First-principles data

* ZrCuAg2 (I4/mmm): LDA average DOS within approximately ±0.2 eV of the Fermi level 0.648 states/eV per atom, mean magnitude of the group velocity on the Fermi surface 3.690 10⁵ m/s
* CaCdSe2 (R-3m), cell parameters taken from CaMgSe2: r²SCAN ⟨dNN⟩ 2.833 angstrom, average distance from the Cd site to its 6 nearest neighbors 2.812 angstrom
* alpha-NbPd3: OFR2 cell volume per atom 15.0 Å3/atom; vs experiment: volume 15.01 Å³/atom (diffraction)
* CaPtN (P4_2/mmc): r²SCAN 300 K lattice-scattering resistivity in the basal plane 3.344 micro-ohm cm, 300 K lattice-scattering resistivity along c 132.7 micro-ohm cm, electron-phonon coupling constant λ 0.112, 300 K electron mean free path 29.55 nm